DFT results

Calculations on GaBNP (P3m1, no. 156) with HSE06 hybrid DFT yield a calculated lowest direct bandgap of 1.345 eV.

With DFT (PBEsol), we obtain for Zr2SnBaO6 (P4/mmm, no. 123) a calculated lowest direct bandgap of 2.902 eV.

Calculations on In6P4SbAs (C2, no. 5) with HSEsol yield a calculated lowest direct bandgap of 0.602 eV.

Calculations on an ultrathin sheet of SnS with r2SCAN meta-GGA yield a calculated lowest direct bandgap of 1.452 eV.

With PBE0@PBE, we obtain for GeSi7 (Pm, no. 6) a calculated lowest direct bandgap of 1.856 eV.

With DFT (PBEsol), we obtain for HfZr2TiO8 (C222) (+1.6% uniaxial strain along [001]) a calculated lowest direct bandgap of 2.983 eV.

Calculations on an ultrathin sheet of Sn2Pb2I7Br (biaxial in-plane strain ε = +1%) with HSE06 hybrid DFT yield a calculated lowest direct bandgap of 3.201 eV.

Calculations on SnGe3O8 (Immm, no. 71) with HSE06@PBE yield a calculated lowest direct bandgap of 2.998 eV.

Calculations on CuCsBr3 (C2221, no. 20) (-1.5% equibiaxial strain in (010)) with PBE0 yield a calculated lowest direct bandgap of 1.355 eV.

Measurements on K3Sb (cubic, Fm-3m) find a band gap of 1.4 eV (p-type). Calculations on cubic K3Sb (at the lattice parameters of K3Bi) with GW (G₀W₀@PBEsol) yield a calculated lowest direct bandgap of 1.256 eV.

In the lab, GaTe0.5Se0.5 (alloy, monoclinic, C2/m) shows a band gap of 1.8 eV (nanostructure, photoluminescence). Calculations on Ga2TeSe (P-6m2, no. 187) (-1.2% equibiaxial strain in (0001)) with GW (G₀W₀@PBE) yield a calculated lowest direct bandgap of 1.087 eV.

With HSE06 hybrid DFT, we obtain for TiZrSn2O6 (Pmm2, no. 25) a calculated lowest direct bandgap of 2.660 eV.

With PBE+SOC, we obtain for Li2AsPS6 (Cm, no. 8) (+3% biaxial (100) strain at constant perpendicular cell length) a calculated lowest direct bandgap of 1.826 eV.

With revPBE, we obtain for CsKF2 (P4/mmm) (on the lattice of CsRbF2) a calculated lowest direct bandgap of 5.476 eV.

Calculations on GaAlAsSb (P3m1) with PBE0 (remark: doubtful: the run may have ended in a false, metastable or unconverged electronic or spin state) yield a calculated lowest direct bandgap of 0.591 eV.

With DFT-LDA, we obtain for Ge2Si (I-4m2) (-1% biaxial strain in the (110) plane) a calculated lowest direct bandgap of 0.290 eV.

Calculations on ScYN2 (P4/mmm, no. 123) (+2% uniaxial deformation along [110]) with HSE06 hybrid DFT yield a calculated lowest direct bandgap of 0.938 eV.

When unstrained HfO2 (monoclinic, P21/c) is measured, the smallest direct gap is 5.61 eV (powder, 300 K, diffuse reflectance). Calculations on HfO2 (Pca21) (+1.6% biaxial strain in the (010) plane) with HSE06@PBE yield a calculated lowest direct bandgap of 6.458 eV.

Measurements on unstrained AlAs (zincblende, F-43m) find a smallest direct gap of 3.0 eV. Calculations on zinc-blende AlAs (-1% equibiaxial strain in (001)) with GLLB-SC yield a calculated lowest direct bandgap of 3.130 eV.

When unstrained CdSe (sphalerite, F-43m) is measured, the band gap is 1.7 eV (300 K, direct). With r²SCAN+rVV10, we obtain for zinc-blende CdSe (+2% biaxial (001) strain at constant perpendicular cell length) a calculated lowest direct bandgap of 0.869 eV.

With mBJ, we obtain for SnBaF6 (R-3, no. 148) (+1.5% biaxial (0001) strain at constant perpendicular cell length) a calculated lowest direct bandgap of 7.724 eV.

With r²SCANh, we obtain for Ga4PN3 (P-43m, no. 215) (at 10 GPa) a calculated lowest direct bandgap of 0.706 eV.

Calculations on RbKFBr (Pmmm, no. 47) (at 1 GPa) with DFT (PBEsol) yield a calculated lowest direct bandgap of 4.576 eV.

With PBE+D3(BJ), we obtain for Ga4TeSe3 (P3m1, no. 156) (+0.75% uniaxial deformation along [1-100]) a calculated lowest direct bandgap of 0.397 eV.

With HSE06 hybrid DFT, we obtain for an ultrathin sheet of GaN a calculated lowest direct bandgap of 3.702 eV.

With HSE06@PBE, we obtain for Ga2LuLaO6 (P4/mmm, no. 123) a calculated lowest direct bandgap of 5.005 eV.

Calculations on PtSnS4 (P2/m, no. 10) with HSE06@PBE yield a calculated lowest direct bandgap of 1.683 eV.

With GLLB-SC, we obtain for TiHfO4 (I-4m2, no. 119) a calculated lowest direct bandgap of 4.539 eV.

With DFT (PBEsol), we obtain for HfSi2C3 (P3m1, no. 156) a calculated lowest direct bandgap of 1.004 eV.

With PBE0@PBE, we obtain for MgNa2Se2 (Ibam, no. 72) a calculated lowest direct bandgap of 3.721 eV.

With DFT (PBEsol), we obtain for AlIn2N3 (Cm, no. 8) (at the lattice parameters of Ga2AlN3) a calculated lowest direct bandgap of 1.126 eV.

Calculations on Pb4Cd4S7Se (Cm) (+2.4% uniaxial strain along [001]) with DFT (PBEsol) yield a calculated lowest direct bandgap of 1.661 eV.